First-principles data

[PBE+D3(BJ)] 6H-CdI2 (P-3m1), sheet, 4 layers: mean distance to the nearest neighbour = 2.999 Å, height between the outermost atoms = 24.05 Å, mean spacing of the layers = 6.861 Å
[PW91] ordered Hf0.5Zr0.5Si (Pmn21), (100) facet, film thickness 3.8 Å: work function = 3.74 eV
[DFT (PBE)] Bi2Sb2S3Te3, neutral Te vacancy (site 1 of 3) in a sheet, 20-atom cell (remark: doubtful): ionization potential = 5.63 eV
[r2SCAN meta-GGA] Al5Ni4Co (P4/mmm), (110) facet, film thickness 6.0 Å: work function = 4.84 eV
[r2SCAN meta-GGA] TaLaSr2As4 (C2/m), (100) facet, film thickness 7.1 Å: density of states within about 0.2 eV of the Fermi level = 0.505 states/eV per atom
[DFT (PBE)] ordered Sn0.25Si0.75C (R3m): bulk modulus = 182 GPa
[DFT (PBE)] ScAg2, (100) film, about 7 Å thick, with Hg for the outermost Ag: mean distance to the nearest neighbour = 2.910 Å, height between the outermost atoms = 5.902 Å, distance from a replaced site to the nearest atom of the rest of the film = 2.962 Å
[DFT (PBE)] Ni3Ir (R-3m), (11-20) facet, film thickness 6.5 Å: density of states within about 0.2 eV of the Fermi level = 1.809 states/eV per atom, spin polarisation near the Fermi level = -42.11 %, largest spin moment on one atom = 0.753 μB
[r2SCAN meta-GGA] anti-K2NiF4-type Bi2Ca4O, (100) facet, film thickness 4.7 Å: ionization potential = 3.33 eV
[vdW-DF-cx] Ni4CoSi10 (Immm), neutral Co-on-Ni antisite (CoNi) (site 2 of 2), cell size N_atoms = 30: density of states within about 0.4 eV of the Fermi level = 0.183 states/eV per atom
[DFT (PBEsol)] SnTi2CdO6 (R3), vanadium substituting for Sn, 1-in-4 replacement (remark: doubtful): largest spin moment on one atom = 2.235 μB
[DFT-LDA] indium gallium zinc oxide (R3m), Si substituting for Ga (SiGa), 1-in-4 replacement: lattice constant a = 3.280 Å, lattice constant c = 25.38 Å, mean distance from the doped site to its 5 nearest neighbours = 1.750 Å, change in volume per atom = -0.334 %
[DFT (PBEsol)] NiPtGe2 (Pmc21): lattice constant a = 3.562 Å, lattice constant b = 5.971 Å, lattice constant c = 5.506 Å, density = 11.31 g/cm³, mean distance to the nearest neighbour = 2.395 Å, shortest distance between two atoms = 2.377 Å
[DFT (PBE)] Ta2NbCN2 (Amm2), (010) surface, 13.8 Å film: work function = 4.46 eV
[r2SCAN meta-GGA] ordered Hf0.25Zr0.5Ti0.25O2 (Pm): theoretical widest gap near the Fermi level = 2.732 eV, theoretical gap between filled and empty levels = 2.732 eV
[PBE+rVV10L] Mn3IrN (R-3m) (remark: not the ground state): magnetic moment = 1.75 μB/atom
[DFT-LDA] MoPt2-type Pt2V, (001) facet, film thickness 16.9 Å: work function = 5.58 eV
[DFT (PBE)] Ag2BaS2 (P-3m1), (11-20) facet, film thickness 4.4 Å: surface energy = 0.34 J/m2
[DFT (PBEsol)] ordered Mg0.5Cd0.5S0.5Se0.5 (P3m1), (11-20) facet, film thickness 12.5 Å: electron affinity = 4.07 eV
[r2SCAN meta-GGA] AlSrSi (P-6m2), neutral Sr monovacancy (VSr), 24-atom supercell, referenced to the pure elements: formation energy = 2.75 eV
[DFT (PBEsol)] Al2NiRu (P4/mmm), Fe substituting for Ni (FeNi), doped with 25% iron: lattice constant a = 2.948 Å, lattice constant c = 5.744 Å, mean distance from the doped site to its 14 nearest neighbours = 2.689 Å, change in volume per atom = -0.388 %
[optB86b-vdW] 4H-tin(IV) sulfide: theoretical band gap = 1.08 eV [lab value: band gap = 2.22 eV (4-layer polytype, optical absorption)]
[vdW-DF] ordered In0.5Ga0.5S (R3m): formation energy = -0.69 eV/atom
[PBE+D3] demicheleite-(I) (bismuth sulfide iodide), (010) facet, film thickness 8.3 Å: ionization potential = 5.71 eV [lab value: BiSI (Pnma): ionisation energy = 6.1 eV (approximate, BiOI contamination on sample surface)]
[r2SCAN meta-GGA] MoN (P63/mmc), (11-20) surface, 4.3 Å film (remark: doubtful): density of states within about 0.2 eV of the Fermi level = 0.408 states/eV per atom
[DFT-LDA] L12 Ni3Pt (Pm-3m), (111) facet, film thickness 6.2 Å: density of states within about 0.2 eV of the Fermi level = 1.903 states/eV per atom, spin polarisation near the Fermi level = -71.02 %, largest spin moment on one atom = 0.752 μB
[r2SCAN meta-GGA] magnesium silicon nitride (P3m1), (11-20) facet, film thickness 7.7 Å: surface energy = 1.07 J/m2
[WC] AlGaInP3 (P3m1), neutral Al monovacancy (VAl) (site 2 of 2), cell size N_atoms = 36 (remark: doubtful: the moment doesn't fit the electron count, so bands are partly filled on this k-mesh): net spin moment of the cell = 1.375 μB, largest spin moment on one atom = 0.308 μB
[DFT (PBEsol)] macedonite (lead titanium oxide), neutral Pb-on-Ti antisite (PbTi), 30-atom supercell, referenced to the pure elements: formation energy = 7.77 eV
[HSE06@PBE] ordered Sn0.5Ge0.5Se (Pmc21), freestanding sheet, 1-layer slab: theoretical smallest direct gap = 1.707 eV
[DFT (PBE)] NbBSi2 (R3m), (11-20) facet, film thickness 4.7 Å: work function = 4.35 eV
[DFT (PBEsol)] Cu2ScN2I (P-6m2), (11-20) facet, film thickness 9.7 Å: surface energy = 0.55 J/m2